DFT results

Calculations on the (1 0 0) facet of tetragonal InMgCa (P4/nmm) (d_slab = 4.4 Å) with BEEF-vdW yield a work function of 3.5 eV.
Calculations on the (11-20) surface of Pt2PdGe4 (R-3m) (6.0 Å film) with HSE06 hybrid DFT yield a work function of 4.7 eV.
Calculations on the (1 1 0) facet of tetragonal BiGaPt2Hf2 (I-42d) (d_slab = 6.7 Å) with DFT (PBEsol) yield a work function of 4.2 eV.
With HSE06 hybrid DFT, we obtain for the (1 0 0) facet of tetragonal PdRh2 (I4/mmm) (d_slab = 8.1 Å) a work function of 4.6 eV.
With DFT (PBEsol), we obtain for the (1 0 0) facet of orthorhombic Pt2RhB (Pmmn) (d_slab = 5.6 Å) (remark: doubtful: the cells may differ in a second way, such as a distortion that only some of them made, so their differences needn't come from the stated change) a work function of 5.3 eV.
With r2SCAN+SOC, we obtain for the (0001) facet of trigonal SnPd2Se3 (P-3m1) (d_slab = 10.0 Å) a work function of 4.8 eV.
With BEEF-vdW, we obtain for the (0 0 1) facet of tetragonal TiZrGe (I4/mmm) (d_slab = 14.8 Å) a work function of 3.4 eV.
With vdW-DF3-opt1, we obtain for the (11-20) facet of rhombohedral In4ScY2La (R-3m) (d_slab = 13.1 Å) a work function of 3.6 eV.
With DFT (PBEsol), we obtain for the (0 0 1) facet of tetragonal MoBa2O4 (I4/mmm) (d_slab = 20.2 Å) a work function of 1.0 eV.
Calculations on the (1 0 0) facet of tetragonal InCu2Lu2 (P4/mbm) (d_slab = 3.6 Å) with r2SCAN meta-GGA yield a work function of 3.2 eV.
Calculations on the (0001) facet of hexagonal Hf2Se (P63/mmc) (d_slab = 12.2 Å) with HSE06 hybrid DFT yield a work function of 4.1 eV.
Calculations on the (0 0 1) facet of alpha-FeSi2 (d_slab = 5.1 Å) with r2SCAN meta-GGA yield a work function of 5.3 eV. When FeSi2 (Cmce) is measured, the work function is 4.7 eV (film, ultraviolet photoelectron spectroscopy).
Calculations on a (001) film of Al2NiTi (about 12 Å thick, orientation given in the ordered crystal's axes, with germanium in place of the outermost aluminum) with HSE06 hybrid DFT yield a work function of 4.8 eV.
Calculations on the (11-20) facet of rhombohedral CuPd6Ba2P (R-3m) (d_slab = 10.2 Å) with DFT (PBEsol) yield a work function of 3.8 eV.
With r2SCAN meta-GGA, we obtain for the (111) surface of Mg2Rh6C (Fm-3m) (18.1 Å film) a work function of 4.7 eV.
With r2SCAN meta-GGA, we obtain for the (001) surface of HfAg (P4/nmm) (19.6 Å film) a work function of 4.3 eV.